compound, space group, system, method, remark, result, expt.
gadolinium scandium indium oxide (Gd2ScInO), P4/mmm, -, r²SCAN, not the ground state, theoretical bandgap 0.00 eV, -
TaAuZn2, Fm-3m, -, GGA-PBEsol, without LO-TO splitting, ω_max(Γ) 191 cm^-1, -
intermetallic Ni6InSn, P-6m2, -, DFT-LDA, -, density of electronic states g(E) within roughly 0.2 eV on either side of the Fermi level 0.994 states/eV per atom, -
intermetallic ScIrFeGa, F-43m, -, GGA-PBEsol, -, elastic stiffness coefficient c12 146.4 GPa; elastic stiffness coefficient c44 95.17 GPa; largest on-site spin moment 0.921 μ_B; Poisson's ratio (Voigt–Reuss–Hill average) 0.316; longitudinal sound velocity v_l (polycrystalline) 5.159 km s⁻¹; polycrystalline shear wave velocity 2.674 km s⁻¹, -
ordered Ta0.5Nb2.5In, I4/mmm, -, mBEEF, -, average volume per atom 18.4 Å3/atom, -
nickel tin antimonide (Ni2SnSb), P-6m2, "ε_biax = +2.4% in the (0001) plane, all other strains zero", DFT-LDA, -, density of electronic states g(E) within roughly 0.2 eV on either side of the Fermi level 0.541 states/eV per atom; average Fermi velocity 6.167 10⁵ m/s, -
RbBaSrO6Br, R3m, -, MACE-MPA-0 (machine-learned potential), without LO-TO splitting, ω_max(Γ) 546 cm^-1, -
intermetallic V2CrFe, Fm-3m, -, PBEsol+DMFT, -, max. long-lived d moment (PM state) 0.146 μ_B; largest instantaneous d-shell moment m_inst 1.875 μ_B; quasi-particle mass in units of the bare band mass 1.236, -
platinum zinc selenide (Pt5ZnSe), P4/mmm, -, GGA-PBEsol, -, "lowest optical phonon frequency at Γ (imaginary shown as negative) 65.87 cm^-1; ρ_ab (phonon-limited, 300 K) 35.09 μΩ-cm; e-ph resistivity at 300 K (I ∥ c) 44.26 μΩ-cm; electron-phonon mass enhancement parameter λ 0.407; electron mean free path (EMFP) at 300 K 6.850 nm", -
BeZn3SeTeS2, Pmm2, -, HSE, -, polycrystalline shear wave velocity 2.711 km s⁻¹; θ_D^el 325.0 K, -
ordered ZnS0.5Te0.5, R3m, -, GGA-PBEsol, -, average volume per atom 23.4 Å3/atom, -
indium bismuth tantalum oxide (InBiTa2O8), P-1, -1.6% isotropic strain within the (001) plane, optB88-vdW, -, "theoretical direct gap E_g,dir 3.258 eV", -
Li5PSe, P4/mmm, -, PBEsol+D3(BJ), doubtful: it includes the strain energy of another functional's geometry, ΔH_f -0.94 eV/atom, -
silver magnesium aluminum telluride (AgMg2AlTe4), I-42m, at a pressure of 1.5 GPa, SevenNet-0 (machine-learned potential), -, average volume per atom 31.7 Å3/atom, -
titanium nickel copper silicide (TiNiCuSi2), I-4m2, -, AM05, -, density of electronic states g(E) within roughly 0.2 eV on either side of the Fermi level 0.386 states/eV per atom, -
L10 AuCu, P4/mmm, "ε_[001] = -2.4%, uniaxial", HSE12, -, average volume per atom 14.7 Å3/atom, unstrained AuCu (P4/mmm): volume = 14.39 Å³/atom (diffraction)
intermetallic Ti2Cu, P2_1/m, -, r²SCAN, -, density of electronic states g(E) within roughly 0.2 eV on either side of the Fermi level 1.070 states/eV per atom, -
Hg4Br5ClI2, Fmm2, -, HSE06+D3(BJ), -, theoretical bandgap 1.97 eV, -
magnesium indium silicide (Mg5InSi), P4/mmm, -, r²SCAN, -, density 2.846 g/cm3; mean NN distance 2.877 Å; cell length a 4.476 Å; unit-cell edge length c 7.701 Å; mean distance between the silicon site and the 8 closest atoms 2.764 Å, -
Ti3NbCN3, P4/mmm, -, r²SCAN, -, density of electronic states g(E) within roughly 0.2 eV on either side of the Fermi level 0.387 states/eV per atom, -
intermetallic LaPdBi2, P4/nmm, -, SevenNet-l3i5 (machine-learned potential), -, elastic stiffness coefficient c44 14.96 GPa; Poisson's ratio (Voigt–Reuss–Hill average) 0.359; longitudinal sound velocity v_l (polycrystalline) 2.790 km s⁻¹; polycrystalline shear wave velocity 1.309 km s⁻¹; θ_D^el 144.8 K, -
lithium titanium carbide (LiTi2C), R3m, -, PET-OMat-S (machine-learned potential), -, Voigt–Reuss–Hill shear modulus 28.49 GPa; isotropic Young's modulus in the Voigt–Reuss–Hill (VRH) scheme 74.04 GPa; elastic stiffness coefficient c11 195.2 GPa; elastic stiffness coefficient c12 54.05 GPa; elastic stiffness coefficient c13 18.01 GPa; elastic stiffness coefficient c33 68.21 GPa, -
ordered CuAlS1.5Te0.5, C2, -, DFT-LDA, -, lowest optical phonon frequency at Γ (imaginary shown as negative) 67.28 cm^-1, -
Ti2Si, P-62m, -, r²SCAN, -, "ρ_ab (phonon-limited, 300 K) 69.03 μΩ-cm; e-ph resistivity at 300 K (I ∥ c) 12.80 μΩ-cm; electron-phonon mass enhancement parameter λ 0.175; electron mean free path (EMFP) at 300 K 8.536 nm", -
intermetallic HfNi6Sn, P-6m2, -, MACE-MPA-0 (machine-learned potential), -, Voigt–Reuss–Hill shear modulus 60.73 GPa; isotropic Young's modulus in the Voigt–Reuss–Hill (VRH) scheme 163.2 GPa; elastic stiffness coefficient c11 258.2 GPa; elastic stiffness coefficient c12 144.6 GPa; elastic stiffness coefficient c13 120.6 GPa; elastic stiffness coefficient c33 278.6 GPa, -
PdTeSe4, C2/m, -, r²SCAN+rVV10, -, average volume per atom 24.2 Å3/atom, -
KLi6AsO6, R-3m, -, GGA-PBEsol, -, m_e* 0.50 mₑ, -
AgCuCdSiSe4, I-4, -, r²SCAN+D3(BJ)-ATM, -, average volume per atom 23.6 Å3/atom, -
intermetallic SrYPt2Ga2, P-3m1, -, r²SCAN, -, "density of electronic states g(E) within roughly 0.2 eV on either side of the Fermi level 0.525 states/eV per atom; direction-averaged Drude plasma frequency 5.193 eV; bare in-plane plasma frequency ω_p,ab 6.018 eV; intraband plasma frequency ω_p (E ∥ c) 2.909 eV; directionally averaged resistivity–mean free path product 12.57 10⁻¹⁶ Ω m²; resistivity–mean free path product in the basal plane 9.815 10⁻¹⁶ Ω m²", -
GaCl2I, P-1, at a pressure of 2 GPa, HSE06+D3, -, lowest optical phonon frequency at Γ (imaginary shown as negative) 41.52 cm^-1, -
intermetallic RhCu3, I4/mmm, -, r²SCAN+rVV10, -, density of electronic states g(E) within roughly 0.2 eV on either side of the Fermi level 0.591 states/eV per atom; average Fermi velocity 2.302 10⁵ m/s, -
intermetallic WCu, P4/mmm, -, HSE, doubtful: it includes the strain energy of another functional's geometry, ΔH_f 0.50 eV/atom, -